## MoO6Sr2V (Fmm2)
r2SCAN+U results
formation energy from the elements: -2.79 eV/atom

## CaIBr (Imma)
r2SCAN+rVV10 results
magnetization M: 0.00 Bohr magnetons per atom

## xenotime-type lutetium orthophosphate
hybrid DFT (HSE06) results
calculated band gap E_g: 7.99 eV
experiment: optical gap 8.6 eV (host exciton creation energy)

## Cs3FS (Pnma)
DFT (PBE) results
calculated band gap E_g: 2.01 eV